crystal & symmetry & system & theory & result & measured \\
\hline
VBO4 & I-4 & - & DFT-PBEsol & volumetric mass density 2.32 g cm⁻³ & - \\
hexagonal BiSb (bismuth antimonide) & P6$_{3}$mc & - & r2SCAN+rVV10 & V/N 44 A^3/atom & - \\
trigonal Sc$_{2}$H$_{2}$S & P$\bar{3}$m1 & - & phonons alone in r2SCAN, at 300 K & electron MFP at 300 K from r²SCAN 17.6 nm & - \\
tetragonal HgMgSi$_{2}$As$_{4}$ & I$\bar{4}$ & - & G0W0 with spin-orbit coupling & calculated VBM–CBM gap 1.5 eV & - \\
Zr$_{2}$CBr$_{2}$ MXene & - & - & DFT-PBEsol & electrical resistivity due to phonon scattering at 300 K along the least resistive direction 32.10 μΩ·cm; ratio of the resistivity along the least conductive direction to that along the most conductive 116.77; phonon-limited electrical resistivity at 77 K from the Ziman formula 5.30 μΩ·cm; temperature coefficient of the phonon-limited resistivity at 300 K 0.408 % per K; τ$_{Drude}$(300 K) 20.0 fs; ħω_p (PBEsol) 2.26 eV & - \\
tetragonal Fe$_{2}$PdPt intermetallic & P4/mmm & (212) facet & DFT-r2SCAN & specific surface energy 2.0 J/m² & - \\
hexagonal HgMg$_{4}$SiB$_{4}$ & P$\bar{6}$m2 & - & DFT-r2SCAN & V/N 13 A^3/atom & - \\
cubic Zn$_{3}$BeS$_{4}$ (zinc beryllium sulfide) & P$\bar{4}$3m & (100) facet & DFT-r2SCAN & specific surface energy 0.9 J/m² & - \\
orthorhombic Sc$_{7}$MoN$_{8}$ (scandium molybdenum nitride) & Cmmm & - & DFT-PBEsol & formation energy per atom -1.9 eV/atom & - \\
BaThTe3 & Pnma & - & r2SCANh & V/N 39 A^3/atom & - \\
Th3P4-type Th$_{3}$Sb$_{4}$ & - & temperature: 300 & DFT-r2SCAN & LTC in the direction of easiest heat flow at 300 K from the phonon Boltzmann equation at the r2SCAN level 2.81 W/mK; isotopically pure average lattice thermal conductivity at 300 K (r2SCAN, BTE) 2.82 W/mK; fractional four-phonon contribution to the inverse lifetime of heat-carrying phonons at 300 K from Boltzmann transport theory at the r2SCAN level 5.0 %; phonon mean free path at which the normalized cumulative κ$_{L}$ reaches 0.5 (BTE with r2SCAN, T = 300 K) 29.9 nm; lattice thermal conductivity κ$_{a}$ at 300 K from r2SCAN BTE calculations 2.81 W/mK; lattice thermal cond. κ$_{latt}$ ∥ b (T = 300 K, r2SCAN, Boltzmann eq.) 2.81 W/mK & thermal conductivity 7.48 W/(m K) \\
orthorhombic ZnCl$_{2}$ (zinc chloride) & Pna2$_{1}$ & - & HSE06+D3 & magnetic moment per atom 0.0 μB/atom & - \\
B-Ta$_{2}$O$_{5}$ & C2/c & - & r2SCAN, at 300 K with vibrations & r2SCAN volume at 300 K including vibrational effects 12.05 A^3/atom & Ta2O5 (Pmmm): volume 12.73 Å³/atom (diffraction) \\
layered perovskite Nb$_{2}$Sr$_{2}$O$_{7}$ & Cmc2$_{1}$ & - & DFT-r2SCAN & static dielectric constant κ 49 & static permittivity 48 (at 10 kHz) \\
rhombohedral Rh$_{2}$Ir intermetallic & R$\bar{3}$m & - & DFT-PBEsol & V/N 14 A^3/atom & - \\
cubic HfO2 & Fm-3m & - & DFT-r2SCAN & formation energy per atom -3.7 eV/atom & HfO2 (monoclinic, P21/c): formation enthalpy -1145 kJ/mol \\
Zr3Se4 & Cmmm & - & r2SCAN+rVV10 & bulk modulus K 90 GPa & - \\
Mg2HfZr3N6 & P-1 & (1-21) surface & DFT-r2SCAN & specific surface energy 1.5 J/m² & - \\
tetragonal Ga$_{2}$BeGeN$_{4}$ & I$\bar{4}$2m & temperature: 300 & Boltzmann equation in r2SCAN & average κ$_{L}$ (r2SCAN, 300 K) 77.5 W/mK; κ$_{lat}$ along the lowest-conductivity axis (T = 300 K, BTE, r²SCAN) 74.12 W/mK; κ$_{L}$,max/κ$_{L}$,min at 300 K (r2SCAN, BTE) 1.14; mean relative phonon linewidth at 300 K (BTE, r2SCAN) 0.29 %; fraction of the phonon thermal conductivity carried by interband tunneling at 300 K (r2SCAN BTE) 0.14 % & - \\
half-Heusler SnNiTi & - & - & perturbation theory (r2SCAN) & electronic contribution to the dielectric constant as entered in AMSET 21.4 & - \\
(112)-oriented tetragonal Bi$_{2}$O$_{2}$Te surface & I4/mmm & - & DFT-r2SCAN & specific surface energy 0.4 J/m² & - \\
hexagonal Re$_{4}$Os$_{2}$Ir intermetallic & P6$_{3}$/mmc & - & DFT-r2SCAN & V/N 14 A^3/atom & - \\
tetragonal Li$_{6}$Cd$_{5}$SnSb$_{4}$ (lithium cadmium tin antimonide) & I$\bar{4}$ & (310) facet & r2SCAN+rVV10 & specific surface energy 0.7 J/m² & - \\
cubic HfNiGe (hafnium nickel germanide) & F$\bar{4}$3m & - & r2SCAN with the gap of HSE06, with independent particles & k (film, λ = 365 nm) 1.97; n$_{film}$(365 nm) 4.21 & - \\
orthorhombic TaAg$_{3}$Se$_{2}$S$_{2}$ & Pmn2$_{1}$ & - & r2SCAN+rVV10 & volumetric mass density 6.16 g cm⁻³; formation energy with respect to competing phases 72 meV per atom; atomisation energy per atom 4.11 eV/atom & - \\
monoclinic Sc$_{6}$N$_{5}$ (scandium nitride) & C2/m & - & anisotropic Eliashberg theory in r2SCAN & superconducting transition temperature from anisotropic Eliashberg theory with the r2SCAN functional 0.0 K & - \\
Ca4HfTi3Si4O20 & P-1 & - & PBE0 & formation energy per atom -3.2 eV/atom & - \\
cubic IrSbTe & P2$_{1}$3 & gap: HSE06, wavelength: 365, period: 100, width: 30, height: 150 & Meep, on r2SCAN with the gap of HSE06 & wire-grid PER at 365 nm 52.4 dB; transmittance of the wire-grid polariser at a wavelength of 365 nm 54 % & - \\
orthorhombic Sr$_{2}$CdP$_{2}$ (strontium cadmium phosphide) & Cmc2$_{1}$ & - & DFT-r2SCAN & formation energy per atom -1.1 eV/atom & - \\
hexagonal Mo$_{5}$As$_{4}$Se & P$\bar{6}$m2 & - & DFT-r2SCAN & V/N 16 A^3/atom & - \\
hexagonal RbAg$_{3}$Au$_{2}$ intermetallic & P6/mmm & - & DFT-r2SCAN & V/N 22 A^3/atom & - \\
orthorhombic TiMn$_{2}$B$_{4}$ (titanium manganese boride) & Immm & - & DFT-r2SCAN & V/N 9 A^3/atom & - \\